Calculated properties

- InNaS2 (R-3m): GGA-PBEsol mean atomic volume 20.7 Å³ per atom; vs expt.: volume 20.76 Å³/atom (diffraction)
- C12H12N2Te2 (P-1), at 6 GPa: rVV10 electron effective mass m* 0.64 mₑ
- thiogallate-type Al2CdS4: r²SCAN mean atomic volume 22.7 Å³ per atom; vs expt.: volume 22.82 Å³/atom (diffraction)
- Sr4Li4As3P (Pm), at 1 GPa: r²SCAN (remark: doubtful: the cell isn't fully relaxed) mean atomic volume 22.3 Å³ per atom
- SnGe3S4 (Pmmm), at 0.5 GPa: r²SCAN density of states N(E) averaged over approximately E_F ± 0.2 eV 0.025 states/eV per atom
- Cs2SnF2Br4 (C2/m): vdW-DF-cx mean atomic volume 31.7 Å³ per atom
- Ga8As7Sb (R3): GGA-PBEsol volumetric mass density 5.772 g/cm3, average nearest-neighbor distance 2.462 Å, cell length a 9.947 Å, length of lattice vector c 12.13 Å, average distance from the Ga site to its 4 nearest neighbors 2.516 Å
- laitakarite (Bi4Se3), -1.2% uniaxial strain along [11-20]: r²SCAN+D3(BJ) cell length a 4.266 Å, length of lattice vector c 41.04 Å, volumetric mass density 8.328 g/cm3, average nearest-neighbor distance 2.939 Å, minimum first-shell distance around Bi 2.876 Å, distance from bismuth to the furthest atom in its first coordination sphere 3.084 Å; vs expt.: unstrained Bi4Se3 (laitakarite type, R-3m): a = 4.27, c = 39.97 Å
- Ti3Ru (Fm-3m): vdW-DF density of states N(E) averaged over approximately E_F ± 0.2 eV 1.310 states/eV per atom, average electron speed at the Fermi level 3.038 10⁵ m/s, spin polarization near the Fermi level -16.63 %, largest atomic spin magnetic moment 1.256 Bohr magnetons
- C5H5NS3 (P-1): LAK computed E_g^dir 1.708 eV
- C9H7N5 (P-1), at 4.5 GPa: r²SCAN+D3(BJ) mean atomic volume 8.3 Å³ per atom; vs expt.: C9H7N5 (P-1) at ambient pressure: volume 10.68 Å³/atom (293 K, diffraction)
- MoCoSe4 (P2/c): BEEF-vdW mean atomic volume 19.2 Å³ per atom
- HgPbS2 (P2_1/m): HLE16 computed E_g^dir 1.409 eV
- Y2O2Te (I4/mmm), +2% biaxial strain in the (110) plane, other dimensions held: optB88-vdW hole effective mass m_h* harmonically averaged over directions 0.454 mₑ, strain energy per atom 8.751 meV/atom, half-trace of the in-plane stress tensor (compression negative) 3.547 GPa
- Sn3Ti2S4Se6 (P3m1): r²SCAN+D3(BJ) volumetric mass density 4.994 g/cm3, average nearest-neighbor distance 2.587 Å, cell length a 3.667 Å, length of lattice vector c 30.10 Å, average distance from the Ti site to its 6 nearest neighbors 2.529 Å
- AlB2-type MnB2 (P6/mmm): AM05 density of states N(E) averaged over approximately E_F ± 0.4 eV 0.275 states/eV per atom, largest atomic spin magnetic moment 2.356 Bohr magnetons; vs expt.: ordered moment 2.6 μB (for Mn, 77 K)